First-principles data

crystal  symmetry  system  functional  remark  result  experiment
chalcopyrite CdSnAs2  I-42d  -  HSE06  -  calculated electronic band gap 0.26 eV  band gap = 0.26 eV
InGaS3  Cmc21  ε_[100] = -3%, uniaxial  r²SCAN+D3(BJ)-ATM  -  volume 22.2 Å³ per atom  -
InNiSb  F-43m  -  PET-OMAD-S (machine-learned potential)  -  volume 19.9 Å³ per atom  -
CaLaIrIn  Amm2  -  PET-MAD-S 1.6 (machine-learned potential)  -  incompressibility 53 GPa  -
AgMnInTe3  P1  biaxially strained by +1.5% in the (100) plane  r²SCAN+rVV10  -  maximum spin magnetic moment on a single atom 4.476 μ_B  -
SnGeAs2  Cm  -  r²SCAN+D3(BJ)  -  average distance d_avg from Ge to the 4 nearest atoms 2.522 Å; average distance d_avg from Sn to the 4 nearest atoms 2.635 Å  -
RbMgAsCl6  P312  -  r²SCAN+rVV10  -  average electron effective mass 1.51 m_e  -
LaSnSbS6  P312  -  MACE-MPA-0 (machine-learned potential)  -  single-crystal elastic constant C44 17.57 GPa; Poisson's ratio ν_H in the Hill approximation 0.386; longitudinal sound speed in the polycrystalline material 4.179 km/s; polycrystalline transverse sound velocity 1.801 km/s; Θ_D (elastic) 205.8 K  -
CuPt-ordered Ga2AsSb  R3m  -  PBEsol  -  single-crystal elastic constant C33 120.7 GPa; single-crystal elastic constant C44 31.29 GPa; Poisson's ratio ν_H in the Hill approximation 0.252; Vickers hardness H_V from an empirical formula 5.244 GPa; longitudinal sound speed in the polycrystalline material 4.386 km/s; polycrystalline transverse sound velocity 2.527 km/s  -
ordered ZnS0.5Te0.5  R3m  shear strain of +3.6% between the [0001] and [1-100] directions  HSE06  without LO-TO splitting  maximum zone-center phonon frequency (no LO-TO splitting) 324 cm-1  -
CsPbI3  Cmcm  -  LDA  doubtful: it includes the strain energy of another functional's geometry  formation energy per atom -1.30 eV atom⁻¹  CsPbI3 (Pnma): formation enthalpy = -538.9 kJ/mol (solution calorimetry in DMSO)
Ba4As  Pm-3m  -  PBEsol  -  incompressibility 17 GPa  -
MgTe  P-3m1  -  G0W0+BSE  -  refractive index at 589 nm including excitonic effects 2.569  -
Ca2PtCu3  R-3m  -  PET-OMat-S (machine-learned potential)  -  single-crystal elastic constant C44 31.67 GPa; Poisson's ratio ν_H in the Hill approximation 0.347; longitudinal sound speed in the polycrystalline material 3.974 km/s; polycrystalline transverse sound velocity 1.924 km/s; Θ_D (elastic) 247.3 K  -
rhombohedral V2O3  -  biaxially strained by -1% in the (11-20) plane  mBEEF  -  density of states within about 0.2 eV of the Fermi energy 0.545 states/eV per atom; spin polarization near the Fermi level 99.95 %; maximum spin magnetic moment on a single atom 1.955 μ_B  unstrained V2O3 (R-3c): ordered moment = 1.2 μB (for V)
CsNaLiTaS4  I-4  -  Hartree-Fock  -  volume 31.1 Å³ per atom  -
KHCl2  I4/mcm  -  r²SCAN+D3(BJ)  -  formation energy per atom -1.50 eV atom⁻¹  -
cubic SrF2  Fm-3m  +3% shear strain between [001] and [110]  WC  -  calculated smallest direct gap 7.032 eV  -
NaBO2  Cc  -  PBEsol  -  incompressibility 42 GPa  -
InAlP2  P-4m2  at 1 GPa  GFN1-xTB (tight binding)  -  volume 23.5 Å³ per atom  -
ZrVAs2  P63mc  -  r²SCAN  not the ground state  ρ 6.394 g/cc; mean nearest-neighbour distance 2.614 Å; lattice parameter along the a axis 3.822 Å; cell parameter along the c axis 11.99 Å; mean bond length between the V site and its 6 nearest neighbours 2.601 Å  -
Al4NAs2Bi  I-4  -  PBEsol  -  incompressibility 80 GPa  -
Pd4Au  C2/m  -  PBEsol+DMFT  -  calculated electronic band gap 0.00 eV  -
Ca2InCuP2  P-6m2  -  PET-MAD-S 1.6 (machine-learned potential)  -  single-crystal elastic constant C11 64.93 GPa; single-crystal elastic constant C12 97.34 GPa; single-crystal elastic constant C13 31.85 GPa; single-crystal elastic constant C33 62.25 GPa; single-crystal elastic constant C44 23.25 GPa  -